| Formula | Symmetry | System | Method | Average volume per atom [Å^3/atom] | experimental value |
|---|---|---|---|---|---|
| ordered Cs2AgP0.5As0.5 | #38 | - | HSE06 | 37 | - |
| B2 NiMn | Pm-3m | -1% uniaxial strain along [001] | HSE06 | 13 | unstrained NiMn (Pm-3m): volume 13.23 Å³/atom (diffraction) |
| Cu2HgSiSeS2Te | #8 | uniaxial strain ε = +3% along [001] | HSE06 | 23 | - |
| BiGaTeO6 | #149 | - | HSE06 | 13 | - |